{"compound": "AlAs₇Ga₆", "space_group": "R3m", "method": "r²SCAN", "formation energy [eV per atom]": -0.5}
{"compound": "C₂Nb₄SSn", "space_group": "P6̄m2", "method": "PBEsol", "density of states within about 0.2 eV of the Fermi level [states/eV per atom]": 0.448, "shear modulus (Hill average) [GPa]": 98.21, "Young's modulus (Hill average) [GPa]": 251.6, "elastic constant C11 [GPa]": 307.1, "elastic constant C12 [GPa]": 108.2, "elastic constant C13 [GPa]": 147.0}
{"compound": "AgAl₄Mg", "space_group": "C2/m", "system": "+0.8% (001) biaxial strain", "method": "r²SCAN", "volume [Å³ per atom]": 17}
{"compound": "FrCs2K3Br6", "space_group": "C2/m", "method": "r²SCAN", "mean distance from Fr to its 6 nearest neighbours [Å]": 3.663, "mean distance from Cs to its 6 nearest neighbours [Å]": 3.625}
{"compound": "Co₂C (dicobalt carbide)", "space_group": "Pnnm", "system": "-0.75% (001) biaxial strain", "method": "MS-B86bl", "volume [Å³ per atom]": 9, "measured": "unstrained Co2C (Pnnm): volume 9.38 Å³/atom (diffraction)"}
{"compound": "CrLa₂MoO₈", "space_group": "C2", "system": "+2% [001] uniaxial strain", "method": "PBEsol", "volume [Å³ per atom]": 13}
{"compound": "HfHg₃Ti₂", "space_group": "P4/mmm", "method": "HSE06", "formation energy [eV per atom]": 0.0}
{"compound": "L21 AlCo₂Ta", "method": "BEEF-vdW", "remark": "without LO-TO splitting", "highest zone-center phonon frequency [cm⁻¹]": 312}